compound  space group  case  functional  result  experiment
silicon carbide  I2_12_12_1, no. 24  -  HSE12  calculated smallest valence-to-conduction band gap at the same k-point 0.165 eV  SiC (cubic, F-43m): smallest direct gap 6.0 eV (300 K)
SrMg2PAs  P3m1, no. 156  -  GW (G₀W₀@HSE06)  calculated smallest valence-to-conduction band gap at the same k-point 3.028 eV  -
aluminium sulfide  C2/m, no. 12  (001) in-plane biaxial strain of -3%, no out-of-plane cell relaxation  HSE06+D3(BJ)  calculated smallest valence-to-conduction band gap at the same k-point 3.290 eV; strain energy 17.92 meV per atom; avg. in-plane stress (+ = tension) -4.714 GPa  unstrained Al2S3 (α, P61): band gap 4.1 eV (300 K)
LiIn2SbTe2  I-4m2, no. 119  -  GGA-PBEsol  calculated smallest valence-to-conduction band gap at the same k-point 0.365 eV  -
ordered K2S0.5Te0.5  R-3m, no. 166  -  r2SCAN+D3(BJ)  calculated smallest valence-to-conduction band gap at the same k-point 2.403 eV  -
SbGaO2S  P4mm, no. 99  -  HSE06  calculated smallest valence-to-conduction band gap at the same k-point 3.337 eV  -
wurtzite AlN  P63mc  -3.6% biaxial strain in the (10-10) plane, other dimensions held  TPSSh  calculated smallest valence-to-conduction band gap at the same k-point 5.608 eV  unstrained AlN (hexagonal, P63mc): band gap 6.28 eV (0 K)
K2ScH5  P4/mmm, no. 123  -  GGA-PBEsol  calculated smallest valence-to-conduction band gap at the same k-point 2.074 eV  -
BiSbO3  Pna2_1, no. 33  ε_[100] = +1.5%, uniaxial  HSE06  calculated smallest valence-to-conduction band gap at the same k-point 3.396 eV  -
BaSr3Mg2As4  Cm  -0.75% uniaxial strain along [001]  GLLB-SC  calculated smallest valence-to-conduction band gap at the same k-point 2.431 eV  -
SrLuAgSe3  Cmcm, no. 63  -  LDA  calculated smallest valence-to-conduction band gap at the same k-point 1.428 eV  -
ordered Ge0.3Si0.7  Imm2, no. 44  ε_[010] = -0.5%, uniaxial  optB88-vdW  calculated smallest valence-to-conduction band gap at the same k-point 0.506 eV  -
tetragonal LiYO2  I4_1/amd, no. 141  -  HSEsol+SOC  calculated smallest valence-to-conduction band gap at the same k-point 5.900 eV; harmonic mean of the directional hole effective masses 0.885 m_0  -
ZnCdSn2P3As  P1, no. 1  +2% (001) biaxial strain  HSE06  calculated smallest valence-to-conduction band gap at the same k-point 0.968 eV; strain energy 5.581 meV per atom; avg. in-plane stress (+ = tension) 1.766 GPa  -
Sc2O2Se  P-3m1, no. 164  -  HSE06  calculated smallest valence-to-conduction band gap at the same k-point 2.920 eV  -
Al3NP2  P6_3mc, no. 186  -  rMGGAC  calculated smallest valence-to-conduction band gap at the same k-point 1.049 eV  -
BeZnS2  P-4m2, no. 115  at 6 gigapascals  WC  calculated smallest valence-to-conduction band gap at the same k-point 2.962 eV  -
TiPd2O6  P-31m  -  PBE0  calculated smallest valence-to-conduction band gap at the same k-point 3.124 eV  -
MgTl2SiTe4  I-42m, no. 121  -  r²SCAN  calculated smallest valence-to-conduction band gap at the same k-point 1.014 eV  -
ordered ZnS0.25Se0.75  R3m, no. 160  -  HSE06  calculated smallest valence-to-conduction band gap at the same k-point 2.491 eV  -
Ag2ScF5  Immm, no. 71  at 3 gigapascals  HSE12s  calculated smallest valence-to-conduction band gap at the same k-point 3.939 eV  -
Ba3Lu4O9  R3, no. 146  +0.75% shear deformation between [1-100] and [0001]  HISS+SOC  calculated smallest valence-to-conduction band gap at the same k-point 5.694 eV  unstrained Ba3Lu4O9 (R3): band gap 5.64 eV (powder, diffuse reflectance)
AlIn2N3  Imm2, no. 44  -  r2SCAN0  calculated smallest valence-to-conduction band gap at the same k-point 2.532 eV  -
CN  Pnnm, no. 58  +0.8% (010) biaxial strain  mBJ  calculated smallest valence-to-conduction band gap at the same k-point 5.346 eV  -
3R-molybdenum diselenide  R3m, no. 160  -  LDA  calculated smallest valence-to-conduction band gap at the same k-point 1.593 eV  MoSe2 (P63/mmc): smallest direct gap 1.42 eV (bulk)
In2Al2PSb2As  C2  on the lattice of Ga2Al2PSb2As  HSE06  calculated smallest valence-to-conduction band gap at the same k-point 1.921 eV  -
Ge3Sn2S3Se2  R3m  at 2 GPa  HSE06  calculated smallest valence-to-conduction band gap at the same k-point 0.394 eV  -
Pt2P3N  P2_1, no. 4  -  r²SCAN  calculated smallest valence-to-conduction band gap at the same k-point 0.926 eV  -
GaAl2BN4  I-4, no. 82  -  PBE0  calculated smallest valence-to-conduction band gap at the same k-point 5.074 eV  -
BeCu2GeS4  I-42m, no. 121  in the unit cell of BeCu2SiS4  PBEsol+D3  calculated smallest valence-to-conduction band gap at the same k-point 0.479 eV  -
potassium hexachloroniobate(V)  R-3, no. 148  at 8 gigapascals  r²SCAN  calculated smallest valence-to-conduction band gap at the same k-point 2.377 eV  -
LuYO4  Cm  -  HSE06  calculated smallest valence-to-conduction band gap at the same k-point 5.929 eV  -